Computed values

rhombohedral InGaO<sub>3</sub> [R3c, rhombohedral], -0.8% axial strain in the [11-20] direction | DFT (PBEsol) | lowest optical phonon at the zone centre (negative if imaginary) 133.5 cm⁻¹
orthorhombic AgCu<sub>3</sub>O<sub>2</sub> [Cmce, orthorhombic], +2% (001) biaxial strain, out-of-plane dimension fixed | DFT (PBE) | mean electron mass 1.74 electron masses
trigonal TaMoS<sub>3</sub>Te [P3m1, trigonal] | PET-OMAD-S (machine-learned potential) (remark: doubtful: it includes the strain energy of another functional's geometry) | energy of formation -0.86 eV per atom
trigonal InGaSb<sub>2</sub> [P3m1, trigonal] | DFT (PBEsol) | lowest optical phonon at the zone centre (negative if imaginary) 32.04 cm⁻¹
tetragonal Sr<sub>2</sub>GaNbO<sub>6</sub> [P4/mmm, tetragonal], [100], [001] shear strain component = +3.6% | PET-OMat-S (machine-learned potential) | energy relative to the unstrained cell 4.416 meV/atom | shear stress 3.025 GPa
triclinic SrFe<sub>2</sub>P<sub>4</sub>O<sub>14</sub> [P-1, triclinic], ε<sub>biax</sub> = -3% in the (001) plane | MACE-MPA-0 (machine-learned potential) (remark: not the ground state) | volume 12.5 Å³ per atom [measured: unstrained SrFe2P4O14 (P-1): volume 12.15 Å³/atom (298 K, diffraction)]
In3GaSe3S [P3m1] | GW (G₀W₀@PBE) | calculated band gap 1.27 eV
VPtSe2Te2 [Pm, no. 6] | PBE+D3(BJ) | net moment 0.17 μB per atom